{"compound": "KNpO4", "space_group": "#14", "method": "r2SCAN", "volume [Å³ per atom]": 17.0}
{"compound": "Ni21Zn2B20", "space_group": "#139", "method": "r2SCAN", "volume [Å³ per atom]": 8.4, "expt.": "volume 8.63 Å³/atom (293 K, diffraction)"}
{"compound": "K2V3Br8", "space_group": "#12", "method": "r2SCAN+U+rVV10", "volume [Å³ per atom]": 30.2}
{"compound": "BaGe7N10", "space_group": "#7", "method": "r2SCAN", "volume [Å³ per atom]": 13.9}
{"compound": "ZrZnGe2", "space_group": "P4/nmm", "method": "r2SCAN", "volume [Å³ per atom]": 17.2}
{"compound": "Mg2Au4Ga", "space_group": "C2/m", "method": "r2SCAN", "volume [Å³ per atom]": 18.7}
{"compound": "TaRu2P", "space_group": "#63", "method": "r2SCAN", "volume [Å³ per atom]": 14.1}
{"compound": "Ca2InBi4", "space_group": "#139", "method": "r2SCAN+rVV10", "volume [Å³ per atom]": 31.6}
{"compound": "K3Sr2RuO6", "space_group": "C2/m", "method": "r2SCAN", "volume [Å³ per atom]": 16.0}
{"compound": "Mg8Cu", "space_group": "#139", "method": "r2SCAN", "volume [Å³ per atom]": 20.7}
{"compound": "KYMnS3", "space_group": "Cmcm", "method": "r2SCAN+rVV10", "volume [Å³ per atom]": 24.5}
{"compound": "RbTaS3", "space_group": "#11", "method": "r2SCAN+rVV10", "volume [Å³ per atom]": 26.8}
{"compound": "Hf2Cu2Sn", "space_group": "P4/mbm", "method": "r2SCAN", "volume [Å³ per atom]": 17.6}
{"compound": "Ca4Zn3Ga", "space_group": "#166", "method": "r2SCAN", "volume [Å³ per atom]": 24.4}
{"compound": "MgH2Cl2", "space_group": "C2/m", "method": "r2SCAN+rVV10", "volume [Å³ per atom]": 18.7}
{"compound": "NaLiTiN2", "space_group": "#12", "method": "r2SCAN", "volume [Å³ per atom]": 12.7}